Computed values

TiSeTe, two-dimensional structure, bilayer, 180° twist, Se on top of Te by PBE+D3(BJ) → electronic density of states near the Fermi level (within about 0.2 eV) 0.428 states/eV per atom, interlayer binding energy of the bilayer 0.359 J/m²
cubic AlAs by RPBE+D3(BJ) → m$_{h}$* (harmonic average over directions) 0.234 m_e
Mg$_{2}$Zn$_{2}$S$_{3}$Te [Pmm2] by PET-MAD-S 1.6+D3(BJ) (machine-learned potential) → bulk modulus B$_{0}$ 61 GPa
platinum palladium silicide (PtPdSi) [I$\bar{4}$m2] by MACE-MPA-0 (machine-learned potential) (remark: doubtful) → formation energy per atom -0.70 eV per atom
Co$_{2}$NiPdSi$_{3}$Ge [Pm], 2:2 superlattice by PBE → formation energy per atom -0.44 eV per atom
HfTe2, sheet, two layers, parallel, Te over a deeper Te by PBE+D3(BJ) → electronic density of states near the Fermi level (within about 0.2 eV) 0.273 states/eV per atom, interlayer binding energy of the bilayer 0.498 J/m²
Al$_{2}$PbGeI$_{2}$, two-dimensional structure by LDA → calculated band gap 0.00 eV
iron nickel boride (FeNiB$_{2}$) [Pmn2$_{1}$] by AM05 → electronic density of states near the Fermi level (within about 0.4 eV) 0.485 states/eV per atom
BAlSbAs [Pm], 3 + 3 superlattice by PBEsol → electronic density of states near the Fermi level (within about 0.4 eV) 0.106 states/eV per atom
indium gallium selenide (InGaSe$_{2}$), two-dimensional structure, double layer, interlayer rotation 180°, Se–Se eclipsed across the interface by PET-OMAD-S+D3(BJ) (machine-learned potential) → interlayer binding energy of the bilayer 0.333 J/m²
Cd2SSe [P3m1] by PBEsol → formation energy per atom -0.58 eV per atom
CdHgZn2S2Se2 [P3m1], 3 + 3 superlattice by PBEsol → formation energy per atom -0.54 eV per atom
WSe2, sheet, two layers, parallel, Se over a hollow by PW91 (remark: doubtful) → ionisation energy 4.99 eV
tungsten sulfide (WS$_{2}$), two-dimensional structure by HSE06 → electron affinity χ 3.65 eV
niobium sulfide (NbS$_{2}$), two-dimensional structure by LDA → electronic density of states near the Fermi level (within about 0.2 eV) 0.829 states/eV per atom
ordered CdTe0.25S0.25Se0.5 [Cm, #8], 1 + 1 superlattice by PBE → electronic density of states near the Fermi level (within about 0.4 eV) 0.154 states/eV per atom
GaTe, sheet by LDA (remark: doubtful: it includes the strain energy of another functional's geometry) → formation energy per atom -0.25 eV per atom
lanthanum scandium aluminum oxide (La$_{2}$ScAlO$_{6}$) [P4/mmm], 1:1 superlattice by r2SCAN → crystallographic density D$_{x}$ 6.126 g/cm³, average nearest-neighbor distance 2.075 Å, unit-cell edge length a 3.946 Å, c 7.758 Å, average nearest-neighbor distance around Al (CN = 6) 1.920 Å, average nearest-neighbor distance around Sc (CN = 6) 2.004 Å
Ti$_{6}$BSi$_{2}$ [P$\bar{6}$2m] by PET-OMAD-S (machine-learned potential) → volume 14.3 Å^3/atom [experiment: volume 14.86 Å³/atom (diffraction)]
tantalum sulfide (TaS$_{2}$), two-dimensional structure by PBE+D3(BJ) → electronic density of states near the Fermi level (within about 0.2 eV) 0.746 states/eV per atom
MoSTe, two-dimensional structure, parallel-stacked bilayer with S in the hollow position by HSEsol → calculated band gap 0.28 eV
zinc mercury sulfide (ZnHgS$_{2}$) [Pmn2$_{1}$] by GLLB-SC → m$_{h}$* (harmonic average over directions) 0.336 m_e
Mn$_{2}$NiCuBiSb [P$\bar{4}$m2], 2:2 superlattice by PBE → calculated band gap 0.00 eV
Nb$_{4}$CNO$_{2}$ [R$\bar{3}$m], 2:2 superlattice by MACE-MPA-0 (machine-learned potential) (remark: doubtful: it relaxed to a cell whose proportions differ from the given one's by over 8%) → formation energy per atom -1.25 eV per atom